First-principles data

Task: estimate the PET-MAD-S 1.6 (machine-learned potential) result for B2 ruthenium monoaluminide (+1% (110) biaxial strain).
Answer: volume 13 Å³ per atom
In experiments on unstrained RuAl (Pm-3m), the volume is 13.39 Å³/atom (diffraction).

Task: estimate the PBEsol result for orthorhombic ordered AlAs₀.₆Sb₀.₄ in Imm2, #44.
Answer: lowest optical phonon at the zone centre (negative if imaginary) 55.06 cm⁻¹

Q: What does LDA give for rhombohedral TiW₄ in R-3m, #166 (in the TiTa₄ lattice)?
A: The density of states within about 0.2 eV of the Fermi level is 0.518 states/eV per atom.

Q: What does r2SCAN give for yavapaiite-type GeO₈P₂Sr in C2/m, #12 (uniaxial strain ∥ [010]: +1%, transverse dimensions constant)?
A: The energy relative to the unstrained cell is 1.070 meV/atom and the uniaxial stress, positive in tension is 2.782 GPa.

Q: What does PET-OMat-S (machine-learned potential) give for Zr7Mo in P4/mmm?
A: The elastic constant C11 is 106.9 GPa, the elastic constant C12 is 76.37 GPa, the elastic constant C13 is 80.95 GPa, the elastic constant C33 is 92.98 GPa and the elastic constant C44 is -2.20 GPa.

Task: estimate the HSE06 result for SrMgAl4 in P6/mmm (+2% uniaxial strain along [11-20]).
Answer: density of states within about 0.2 eV of the Fermi level 0.398 states/eV per atom

Task: estimate the TM result for rhombohedral F₆GaV in R-3, #148 (+2.25% (0001) biaxial strain).
Answer: net moment 0.2 μB per atom

Q: What does PET-OMat-S (machine-learned potential) give for cubic GaRhV₆ in Pm-3, #200?
A: The energy of formation is -0.3 eV per atom.

Task: estimate the HSE06 result for orthorhombic Mo₄TaW₃ in Pmmm, #47 (in the TaNb₃Mo₄ lattice).
Answer: lowest optical phonon at the zone centre (negative if imaginary) 97.95 cm⁻¹

Task: estimate the HSE06 result for monoclinic BGaP₄Y₂ in Pm, #6.
Answer: density of states within about 0.2 eV of the Fermi level 0.113 states/eV per atom

Task: estimate the PBEsol+SOC result for rhombohedral Sb in R-3m (+1% biaxial strain in the (11-20) plane).
Answer: volume 30 Å³ per atom
Measurements on unstrained Sb (R-3m) find a volume of 29.99 Å³/atom (78 K, diffraction).

Task: estimate the mBEEF result for monoclinic CePd₂Sb₂Zr in C2/m, #12 (uniaxial strain ε = +3% along [11-20]).
Answer: net moment 0.0 μB per atom

Task: estimate the PBEsol result for trigonal AuPt₂ in P-3m1, #164.
Answer: elastic Debye temperature 215.0 K

Q: What does r2SCAN give for trigonal F₆GaGeTl in P3, #143 (remark: doubtful)?
A: The hole mass (harmonic mean over directions) is 3.446 m_e.

Task: estimate the PBEsol result for orthorhombic Al₂NbNi in Pmmn, #59.
Answer: lowest optical phonon at the zone centre (negative if imaginary) 95.78 cm⁻¹, electron-phonon coupling constant λ 0.448 and electrons' mean free path at 300 K 2.704 nm

Q: What does PET-MAD-S 1.6 (machine-learned potential) give for tetragonal InLaMgSr in P4mm, #99 (remark: without LO-TO splitting)?
A: The top optical phonon is 174 cm⁻¹.

Task: estimate the PBEsol result for zircon lutetium vanadate (uniaxial strain ε = +1% along [110]) (remark: without LO-TO splitting).
Answer: top optical phonon 905 cm⁻¹
In the lab, unstrained LuVO4 (I41/amd) shows a highest zone-centre phonon of 899 cm⁻¹ (Raman).

Task: estimate the LDA result for NaMgSb in P4/nmm.
Answer: volume 26 Å³ per atom
Measurements on it find a volume of 27.57 Å³/atom (diffraction).

Q: What does MS-PBEl give for MoCu in P21/m?
A: The density of states within about 0.2 eV of the Fermi level is 0.518 states/eV per atom and the mean Fermi velocity is 4.623 10⁵ m/s.

Task: estimate the DD-RSH-CAM result for rhombohedral F₆In₂RbY in R3, #146.
Answer: calculated band gap 5.8 eV

Task: estimate the vdW-DF3-opt2 result for rhombohedral CsRhSe₂ in R-3m, #166.
Answer: hole mass (harmonic mean over directions) 0.873 m_e

Task: estimate the r2SCAN0+SOC result for SbRhF6 in R-3.
Answer: volume 15 Å³ per atom

Q: What does LDA give for hexagonal AgCu₆Ge in P-6m2, #187?
A: The energy of formation is 0.0 eV per atom.

Q: What does SOGGA give for LuPt2Al3 in P6/mmm?
A: The resistivity times mean free path, ρλ (along c) is 13.70 10⁻¹⁶ Ω m².